Simulation summary

[vdW-DF-cx] NaTl-type InLi: longitudinal sound velocity = 3.25 km s⁻¹, shear sound velocity = 1.60 km s⁻¹, Debye temperature (ΘD) = 180 K
[optB86b-vdW] Mo3Sb7 (Im-3m): longitudinal sound velocity = 4.69 km s⁻¹, shear sound velocity = 2.54 km s⁻¹, Debye temperature (ΘD) = 300 K [experimental value: Debye temperature = 283 K (polycrystal, calorimetric, relaxation calorimetry)]